Simulation summary

compound; symmetry; case; functional; remark; ΔEf [eV/atom]; expt.
TaNbCo4; F-43m; 1 + 1 superlattice; RPA@PBEsol; doubtful: it includes the strain energy of another functional's geometry; -0.1; -
LaCePt8; P4/mmm; 1 + 1 superlattice; r2SCAN; -; -0.6; -
tetragonal Nb₂Fe; I4/mmm; -; SevenNet-0 (machine-learned potential); doubtful: it relaxed to a cell whose proportions differ from the given one's by over 8%; 0.0; -
orthorhombic nickel monocarbide; Cmcm; -; r2SCAN; -; 0.6; -
hexagonal ScAlSb₂; P6₃mc; -; PBEsol; -; -0.3; -
rhombohedral sodium tantalate; R3c; -; r2SCAN; -; -2.9; NaTaO3 (orthorhombic perovskite, Pnma): formation enthalpy = -1378 kJ/mol (powder, 298 K, oxide melt solution calorimetry with thermochemical cycle)
tetragonal TiCd; P4/nmm; -; rMS-RPBEl; doubtful: it includes the strain energy of another functional's geometry; -0.1; -
rhombohedral Mg₂ZrTiO₆; R3; 1/1 superlattice; RPA@r²SCAN; -; -3.3; -
cubic MoNi₃; Pm3̄m; -; SCAN+rVV10; doubtful: it includes the strain energy of another functional's geometry; 0.1; -
tetragonal TaVIr₂; P4/mmm; 1/1 superlattice; SOGGA; -; -0.5; -
trigonal SrCaAg₂AsP; P3̄m1; 2/2 superlattice; LDA; -; -0.8; -
orthorhombic Ag₂Ga; Cmcm; -; r2SCAN; -; 0.0; -
LuScSe2; P-3m1; 4 + 4 superlattice; PBEsol; -; -1.7; -
tetragonal ZnSnAsP; P4̄; 2/2 superlattice; HSE06; -; -0.3; -
CsRb3Pt2Bi4; Amm2; -; vdW-DF; doubtful: it includes the strain energy of another functional's geometry; -0.4; -
monoclinic TiSnSe₂S₂; Cm; 1/1 superlattice; r²SCAN+D3(BJ); -; -0.9; -